BiSbSeTe2 (space group R3m), atomically thin sheet, 3 layers by r2SCAN+rVV10 (remark: doubtful) → IP 5.05 eV
zinc-blende ZnTe, (110) surface, 10.9 Å film by PBE → IP 5.19 eV [measured: ionisation energy 5.76 eV ((110) face)]
ordered CuIn0.5Al0.5O2 (space group P-3m1), (10-10) surface, 13.3 Å film by LDA → IP 5.29 eV
LiGaO2 (space group Pna21), (100) surface, 13.5 Å film by PBEsol → IP 5.73 eV